With TASK, we obtain for orthorhombic Al2Ru in Fddd, orthorhombic a calculated band gap of 0.27 eV. Experiment gives it a band gap of 0.3 eV (polycrystal, 95% dense, Arrhenius fit of resistivity above 500 K).

With r²SCAN+D3(BJ), we obtain for BaCu2Bi4 in Cmmm (-0.8% biaxial strain in the (010) plane) a density of states within about 0.2 eV of the Fermi level of 0.437 states/eV per atom, an energy relative to the unstrained cell of 1.198 meV/atom and a mean in-plane stress, positive in tension of -0.772 GPa.

Calculations on La3HgO in Pm-3m with WC yield a formation energy of -1.50 eV/atom.

With BEEF-vdW, we obtain for triclinic Cd2ZnC10N4O8H14Cl4 in P-1, triclinic a volume of 13.2 Å³/atom.

Calculations on Ca2OPo in P4/nmm with GGA-PBEsol yield a bulk modulus of 52 GPa.

Calculations on D022 Ni3V with N12 yield a volume of 10.8 Å³/atom. When it is measured, the volume is 11.14 Å³/atom (diffraction).

Calculations on orthorhombic C2Cl4N3P in Cmcm, orthorhombic (+0.5% biaxial strain in the (001) plane) with PET-MAD-S 1.6+D3(BJ) (machine-learned potential) yield a volume of 19.5 Å³/atom.

Calculations on monoclinic Al3As2GaP2 in Pm, monoclinic (-1.5% uniaxial strain along [010]) with HSE06@PBE yield a calculated smallest direct gap of 2.047 eV.